Simulation summary

DFT (PBEsol) run on S6TiVZr, isolated sheet finished: magnetic moment = 0.1 μB/atom
DFT (PBEsol) run on α-iron finished: magnetic moment = 2.1 μB/atom [measured: saturation moment per atom 2.2 μB (bcc, 0 K)]
WC run on fcc cobalt finished: magnetic moment = 1.6 μB/atom [measured: saturation moment per atom 1.7 μB (close-packed cubic)]
HSE03 run on chromium germanium telluride (CrGeTe3), isolated sheet finished: magnetic moment = 0.6 μB/atom
DFT-LDA run on Co2FeNi (P4/mmm) finished: magnetic moment = 1.6 μB/atom
DFT (PBE) run on Mn2SeTe, isolated sheet finished: magnetic moment = 0.7 μB/atom
DFT (PBE) run on SrRuO3 (Imma), +1.5% biaxial strain in the (001) plane, other dimensions held finished: magnetic moment = 0.4 μB/atom [measured: unstrained SrRuO3 (orthorhombic distorted perovskite (GdFeO3 type), Pnma): saturation moment per atom 0.28 μB (high-field magnetization)]
DFT (PBE) run on CoCu2Ni (Pmm2) finished: magnetic moment = 0.5 μB/atom
r2SCAN meta-GGA run on C2CrHf (R-3m) finished: magnetic moment = 0.5 μB/atom
r2SCAN meta-GGA run on iron monoboride (FeB) (Cmcm) finished: magnetic moment = 1.0 μB/atom [measured: FeB (beta-FeB type, Pnma): saturation moment per atom 0.55 μB (4 K, magnetometry)]
DFT (PBE) run on CuO4Rh2 (Fd-3m), under an applied pressure of 9 GPa finished: magnetic moment = 0.1 μB/atom
DFT (PBE) run on CoNi5Y2 (R3m) finished: magnetic moment = 0.2 μB/atom
PBE+U run on Ag6Eu3Pb5 (Pmmn) finished: magnetic moment = 1.5 μB/atom
AM05 run on Co3Ir (R-3m) finished: magnetic moment = 1.4 μB/atom
HSE06 hybrid DFT run on F6ScV (P-31m) finished: magnetic moment = 0.2 μB/atom
DFT (PBE) run on As6Ca5Fe2 (Pbam) finished: magnetic moment = 0.0 μB/atom